Within rev-vdW-DF2, WMo3O8 in Pmm2 is found to have an energy of formation of -2.08 eV per atom.

orthorhombic RbPbIClBr in Pmmm was studied in DFT (LDA), where its energy of formation equals -1.39 eV per atom.

beta-silicon nitride (initial structure: P63) was studied in PBE+D3(BJ) (remark: doubtful: it includes the strain energy of another functional's geometry), where its energy of formation equals -1.32 eV per atom. Experimentally, Si3N4 (P63/m) has a formation enthalpy of -828 kJ/mol (powder, 298.15 K, fluorine combustion calorimetry).

Within DFT-PBE, Cu2GaAlO4 in C2/m is found to have an energy of formation of -1.69 eV per atom.

orthorhombic ordered Hf0.5Ti0.5B in Pmc21 was studied in PET-OMat-S (machine-learned potential), where its energy of formation equals -0.77 eV per atom.

Pt3Ni5Ge2Si2 in P3m1 was studied in PET-OMat-S (machine-learned potential), where its energy of formation equals -0.39 eV per atom.

Within revPBE, rhombohedral AuSbO2 in R-3m (remark: doubtful: it includes the strain energy of another functional's geometry) is found to have an energy of formation of -0.18 eV per atom.

Within PET-MAD-S 1.6 (machine-learned potential), orthorhombic In3NPAs in Imm2 is found to have an energy of formation of -0.15 eV per atom.